Simulation summary

orthorhombic ordered Ga$_{0.2}$Al$_{0.8}$As$_{0.8}$Sb$_{0.2}$ in F222, No. 22 | HSE | a-axis length 4.083 Å | c 28.88 Å
cubic TiFe$_{3}$C in Pm$\bar{3}$m, No. 221, W incorporated on the Ti sublattice (W$_{Ti}$), 1 out of 8 | rMS-RPBEl (remark: doubtful: it includes the strain energy of another functional's geometry) | ΔE$_{sub}$ 1.75 eV
monoclinic Pt$_{5}$Cu in C2/m, No. 12 | HSEsol | theoretical band gap 0.00 eV
trigonal Yb$_{3}$Si$_{5}$ in P31m, No. 157, Ga incorporated on the Si sublattice (Ga$_{Si}$) (3-fold site), 1 out of 15 | HSE | density of states N(E) averaged over approximately E$_{F}$ ± 0.4 eV 0.398 states/eV per atom
BaCa3Se4 in P4/mmm, (110) surface, 9.2 Å film | GGA-PBEsol | surface energy σ 0.33 J/m²
cubic ScNi$_{4}$Cu in F$\bar{4}$3m, No. 216 | r²SCAN | a-axis length 6.645 Å
monoclinic RbAgSe$_{3}$ in C2/c, No. 15, Sb incorporated on the Se sublattice (Sb$_{Se}$) (4-fold site), 1 out of 18 | GGA-PBEsol | total magnetization of the cell 1 Bohr magnetons | maximum spin magnetic moment on a single atom 0.260 Bohr magnetons
hexagonal Hf$_{6}$RuGa$_{2}$ in P$\bar{6}$2m, No. 189 | BLYP | density of states N(E) averaged over approximately E$_{F}$ ± 0.4 eV 0.979 states/eV per atom
triclinic Tl$_{3}$TiOF$_{5}$ in P1, No. 1, Sb incorporated on the Ti sublattice (Sb$_{Ti}$), 1 out of 4 | DFT-LDA | total magnetization of the cell 1 Bohr magnetons | maximum spin magnetic moment on a single atom 0.515 Bohr magnetons
orthorhombic ferric phosphate (FePO$_{4}$) in C222$_{1}$, No. 20 | GGA-PBEsol (remark: not the ground state) | maximum spin magnetic moment on a single atom 3.756 Bohr magnetons [experimental value: FePO4 (Pnma): ordered moment 4.15 μB (for Fe, at 2 K, by neutron diffraction, on a powder)]
hexagonal HfAuAl(10$\bar{1}$0) slab in P$\bar{6}$2m, No. 189, 11.7-Å-thick slab | r²SCAN | density of states N(E) averaged over approximately E$_{F}$ ± 0.2 eV 0.573 states/eV per atom
NpB2C in R-3m, neutral B-on-C antisite, 24-atom cell, from the pure elements | HSE (remark: doubtful: it includes the strain energy of another functional's geometry) | formation energy 0.71 eV
CuAlSTe in Cc, (010) surface, 15.9 Å film | r2SCAN+D3(BJ)+SOC | electron affinity 3.83 eV
TaNbC2 in I41/amd | r2SCAN+SOC (remark: doubtful: it includes the strain energy of another functional's geometry) | formation energy -0.71 eV/atom
rhombohedral dibarium nitride (Ba$_{2}$N) in R$\bar{3}$m, No. 166, (10$\bar{1}$1) surface plane, 10.1-Å-thick slab | r²SCAN | nearest-neighbor distance averaged over all atoms 2.647 Å | film thickness measured between the outermost atomic centers 8.249 Å | min. internuclear distance 2.586 Å
monoclinic HfTeSe$_{4}$ in P2/m, No. 10, 2D form, number of layers: 4 | PET-OMAD-S+D3(BJ) (machine-learned potential) | energy of cleavage 0.65 J/m²